Mg2Cd2ZnS3Se2 [Cm, No. 8] / sX-LDA / theoretical energy gap: 2.19 eV
Zn2TaN3 [C2/m] / DFT-HSE06 / theoretical energy gap: 2.03 eV; vs experimental value: Zn2TaN3 (alloy, P63mc): band gap 2.4 eV (film, UV-Vis absorption)
Ca3Ag2Zn [P4/mmm, No. 123], (101) face, 6.9 Å thick / DFT-HSE06 / theoretical energy gap: 0.00 eV
TiSnO4 [I41md] / GW (G0W0@PBEsol) / theoretical energy gap: 3.46 eV
CuNiAl12 [R-3, No. 148] / DFT-r2SCAN / theoretical energy gap: 0.00 eV
MgYAu4Zn2 [R-3m, No. 166], (11-20) face, 9.0 Å thick / DFT-HSE06 / theoretical energy gap: 0.00 eV
LaAg3Al [I4mm], (100) surface, 4.3 Å film / HSEsol / theoretical energy gap: 0.00 eV
MgBe2P2 [P-3m1] / DFT-r2SCAN / theoretical energy gap: 1.06 eV
CsCuAs [P-1, No. 2] / DFT-r2SCAN / theoretical energy gap: 0.00 eV
CdHgZnSe3 [Cm, No. 8] / HISS / theoretical energy gap: 1.43 eV
Ag4Cu, (001) film, t_film ≈ 11 Å, surface ∥ parent {103}_tet, Pd replacing the outermost Ag / DFT (LDA) / theoretical energy gap: 0.00 eV
In6P5As [C2, No. 5], (100) face, 12.5 Å thick / DFT-r2SCAN / theoretical energy gap: 1.30 eV
Ti3IrO [Cmcm, No. 63], (110) face, 8.6 Å thick / DFT-HSE06 / theoretical energy gap: 0.00 eV
frankdicksonite (barium fluoride) / DFT-HSE06 / theoretical energy gap: 8.74 eV; vs experimental value: band gap 10.59 eV (fluorite, low temperature)
Ba2Sn3O8 [C2/m, No. 12], (110) face, 11.4 Å thick / DFT-HSE06 / theoretical energy gap: 3.60 eV
Ra2SrPo3 [P-3m1] / DFT-HSE06 / theoretical energy gap: 2.17 eV
Ba2SeTe [Pmmn, No. 59], (001) face, 9.6 Å thick / DFT-HSE06 / theoretical energy gap: 2.21 eV
YVGe [P4/nmm, No. 129] / HSEsol / theoretical energy gap: 0.00 eV
InGa4N4Sb [Imm2, No. 44] / DFT-PBEsol / theoretical energy gap: 0.00 eV
KLiO [Cmce, No. 64], (001) face, 6.4 Å thick / GW (G0W0@PBE) / theoretical energy gap: 3.92 eV
Co4Pt3Ni [Immm, No. 71], (010) face, 3.7 Å thick / DFT-HSE06 / theoretical energy gap: 0.00 eV
MnCu2In [Fm-3m, No. 225] / SCAN+rVV10 / theoretical energy gap: 0.00 eV
9R-barium metasilicate / r2SCANh / theoretical energy gap: 5.32 eV
In4AlAs5 [I-4, No. 82], (100) face, 19.0 Å thick / DFT-HSE06 / theoretical energy gap: 1.44 eV